formula & space group & system & theory & remark & result & experiment \\
\hline
Cu$_2$SrO$_2$ & I4$_1$/amd, no. 141 & - & DFT-LDA & - & calculated largest E$_g$ near the Fermi energy 1.822 eV; calculated electronic gap between occupied and empty levels 1.822 eV & band gap 3.2 eV (p-type) \\
SnHgBaS$_4$ & Ama2, no. 40 & - & WC & - & calculated largest E$_g$ near the Fermi energy 1.984 eV; calculated electronic gap between occupied and empty levels 1.984 eV & band gap 2.77 eV (powder) \\
Ga$_{18}$TeSe$_{11}$S$_6$ & P31m, no. 157 & - & B1WC & - & calculated largest E$_g$ near the Fermi energy 1.820 eV; calculated electronic gap between occupied and empty levels 1.820 eV & - \\
CdSiP$_2$ & I$\bar{4}$2d, no. 122 & - & rMGGAC & - & calculated largest E$_g$ near the Fermi energy 1.917 eV; calculated electronic gap between occupied and empty levels 1.917 eV & band gap 2.2 eV \\
orthorhombic SiSe$_2$ & - & W atom occupying a Si lattice site (W$_{\mathrm{Si}}$), 1/16 substitution & GW (G0W0@r2SCAN) & - & calculated largest E$_g$ near the Fermi energy 1.565 eV; calculated electronic gap between occupied and empty levels 1.424 eV & undoped SiSe2 (phase not stated): band gap 2.4 eV \\
TaGdO$_4$ & P2/c, no. 13 & - & HSEsol & - & calculated largest E$_g$ near the Fermi energy 5.568 eV; calculated electronic gap between occupied and empty levels 5.568 eV; max. atomic spin moment m$_s$ 6.935 μB & - \\
Al$_6$GaP$_4$As$_3$ & R3m, no. 160 & neutral Al vacancy (V$_{\mathrm{Al}}$) (site 3 of 6), 42 atoms/cell & M08-SO & doubtful: the moment doesn't fit the electron count, so bands are partly filled on this k-mesh & calculated largest E$_g$ near the Fermi energy 0.700 eV; calculated electronic gap between occupied and empty levels 0.000 eV; total spin moment per cell 1.5 μB; max. atomic spin moment m$_s$ 0.285 μB & - \\
2H-MoSe$_2$ & P6$_3$/mmc, no. 194 & Y atom occupying a Mo lattice site (Y$_{\mathrm{Mo}}$), 1/8 substitution & HISS & - & calculated largest E$_g$ near the Fermi energy 0.348 eV; calculated electronic gap between occupied and empty levels 0.348 eV; total spin moment per cell 3 μB; max. atomic spin moment m$_s$ 0.798 μB & undoped MoSe2 (2H, P63/mmc): band gap 1.09 eV \\